Computed values

rev-vdW-DF2 predicts that a sheet of 4H-PbI2 (space group P63mc) (2 layers) has a calculated lowest direct band-gap energy E<sub>dir</sub> of 2.421 eV. Experimentally, PbI2 (P63mc) has an optical gap of 2.58 eV (nanostructure, 3 layers, 3 nm, 4 K, exciton photoluminescence peak wavelength).
HSE06@PBE predicts that a 2D sheet of BiSbSe<sub>2</sub>Te (space group R3m, No. 160) (layer number N = 1) has a calculated lowest direct band-gap energy E<sub>dir</sub> of 1.598 eV. In the lab, bulk BiSbSe2Te (tetradymite solid solution, R-3m) shows a band gap of 0.3 eV (77 K, scanning tunneling spectroscopy).